As measured, bulk YTaO4 (C2/c) has a band gap of 5.0 eV (transmittance). At the HSE06@PBE level, a M'-YTaO4(010) slab (d_slab = 10.8 Å) shows a calculated smallest direct gap of 6.168 eV. Measurements on SiO2 (P42/mnm) find an optical gap of 8.75 eV (single crystal, 290 K, optical absorption threshold). At the HSE06@PBE level, stishovite (SiO2) (P42/mnm) shows a calculated smallest direct gap of 7.694 eV.